Computed values

Q: What does revPBE give for cubic Hf3N4 (I-43d)?
A: The volume is 11.1 Å^3/atom.
Experimentally, it has a volume of 10.75 Å³/atom (diffraction).

Task: estimate the G0W0@r2SCAN, plus r2SCAN's shift by spin-orbit coupling result for monoclinic InSb₂S₄Cl (C2/m) (on the r2SCAN+rVV10 structure).
Answer: theoretical VBM–CBM gap 2.31 eV
Experimentally, it has a band gap of 1.8 eV (UV-vis diffuse reflectance).

Q: What does r2SCAN+D4 give for B1 BaSe?
A: The bulk elastic modulus is 40 GPa.
In the lab, it shows a bulk modulus of 41.5 GPa.

Q: What does AM05 give for fcc Ni?
A: The bulk elastic modulus is 230 GPa.
Experiment gives Ni (Fm-3m) a bulk modulus of 190 GPa (fcc).

Q: What does r2SCAN0 give for Hf3Si2 (P4/mbm)?
A: The lattice parameter a is 6.992 Å and the lattice parameter c is 3.669 Å.
Experimentally, Hf3Si2 (P4/mbm) has a = 7, c = 3.671 Å (U3Si2 type).

Task: estimate the optB88-vdW result for B1 KI.
Answer: bulk elastic modulus 14 GPa
Measurements on KI (Fm-3m) find a bulk modulus of 11.7 GPa (NaCl structure, 298 K, adiabatic).

Q: What does HSE06 give for CeNi2Al3 (P6/mmm)?
A: The m_spin(Ce) is 0.97 Bohr magnetons.

Task: estimate the r2SCAN+U result for spinel CdFe2O4 (Fd-3m).
Answer: volume 11.9 Å^3/atom